formula, symmetry, case, theory, remark, result, experimental value
GeBi2Te4, R-3m, "Sb substituting for Te (3-fold site), 1 in 16", r²SCAN+rVV10, -, energy of substitution 0.86 eV, -
scandium aluminate (ScAlO3), C2/m, -, GGA-PBEsol, -, E_f -3.36 eV per atom, -
AuCo3, Pm-3m, -, PET-OMat-S (machine-learned potential), -, K0 181 GPa, -
L10 CoNi, P4/mmm, "(110) surface, 8.6 Å film", GGA-PBEsol, -, "near-Fermi-level density of states (DOS, window half-width ≈ 0.2 eV) 1.328 states/eV per atom; spin polarisation in the vicinity of the Fermi level -77.59 %; maximum site-projected spin moment 1.893 Bohr magnetons", -
germanium phosphide (GeP), -, "silicon substituting for phosphorus (site 1 of 3) in a sheet, 1 in 18", r²SCAN+D3(BJ), -, M_tot per cell 1 Bohr magnetons; maximum site-projected spin moment 0.224 Bohr magnetons, -
AsGe5P5Si, -, "neutral phosphorus vacancy defect (site 2 of 5) in a sheet, 36-atom cell", DFT-LDA, doubtful, work function Φ 5.18 eV, -
CNZr2, R-3m, "boron substituting for carbon, 1 in 8", GGA-PBEsol, -, "near-Fermi-level density of states (DOS, window half-width ≈ 0.4 eV) 0.272 states/eV per atom", -
tantalum diselenide (TaSe2), P63/mmc, "2D sheet, 1 layer", PBE+D3(BJ), -, work function Φ 5.36 eV, "TaSe2 (P63/mmc): work function = 5.5 eV (film, 4 layers, in-situ ultraviolet photoemission)"
Bi2Sb2Se3Te3, Cm, -, PET-OMAD-S+D3(BJ) (machine-learned potential), -, K0 45 GPa, -
Al2Si2Sr, P-3m1, "neutral aluminum-on-silicon antisite defect, 30-atom cell, from the pure elements", PBE+D3(BJ), doubtful: it includes the strain energy of another functional's geometry, formation enthalpy 1.23 eV, -
NaYS2, R-3m, "(11-20) surface, 7.9 Å film", r²SCAN, -, γ_surf 0.92 J m⁻², -
wurtzite mercury telluride, -, "(11-20) surface plane, 11.5 Å film", GGA-PBEsol, -, electron affinity χ 4.33 eV, HgTe (F-43m): electron affinity = 5.5 eV
BrN2ScV2, P-6m2, -, GGA-PBE, -, "near-Fermi-level density of states (DOS, window half-width ≈ 0.4 eV) 0.715 states/eV per atom", -
manganese selenide (MnSe), R-3m, -, DFT-LDA, -, maximum site-projected spin moment 4.417 Bohr magnetons, -
ZrTiSi4, Pmmn, "(010) surface, 7.2 Å film", DFT-LDA, -, γ_surf 1.86 J m⁻², -
Ga2In2STe3, P3m1, -, PBEsol+D3, -, E_f -0.36 eV per atom, -
GeSi3, R-3m, "antimony substituting for germanium, 1 in 8", MACE-MPA-0 (machine-learned potential), -, energy of substitution 0.56 eV, -
D022 Pt3V, I4/mmm, "(100) surface plane, 7.7 Å film", GGA-PBE, doubtful: it includes the strain energy of another functional's geometry, γ_surf 2.18 J m⁻², -
NiCu5, Cmmm, "(010) surface, 15.9 Å film", optB88-vdW, -, "near-Fermi-level density of states (DOS, window half-width ≈ 0.2 eV) 0.369 states/eV per atom", -
Hf2ZrS3Se3, Cm, "sheet, 2 layers", HSE06@PBE, -, calculated VBM–CBM gap 1.42 eV, -
SeTeW, Pm, -, PBE+D3(BJ), -, calculated VBM–CBM gap 0.77 eV, -
nickel oxide (NiO), R-3m, "gold substituting for nickel, 1 in 14", GGA-PBEsol, -, energy of substitution 3.12 eV, -
Mg2O6SiTi, Cm, -, GGA-PBE, -, highest Gamma-point phonon wavenumber of the calculated cell 877.8 1/cm; excess enthalpy over a mechanical mixture of C2/m MgSiO3 and C2/m MgTiO3 27.81 meV atom⁻¹; hole effective mass mh* harmonically averaged over directions 3.705 m0, -
protactinium diantimonide (PaSb2), P4/nmm, "(100) surface plane, 6.4 Å film", GGA-PBEsol, -, work function Φ 3.88 eV, -